DFT results

As measured, unstrained Cs2HgCl4 (Pnma) has a volume of 35.38 Å³/atom (diffraction).
Q: What does PET-OMat-S (machine-learned potential) give for Cs2HgCl4 (P21) (-1.6% biaxial strain in the (010) plane)?
A: The volume is 40.5 Å³ per atom.

Q: What does HSEsol give for NaAlTe2 (I4/mcm) (+1.5% strain applied along the [100] axis)?
A: The calculated band gap is 1.94 eV.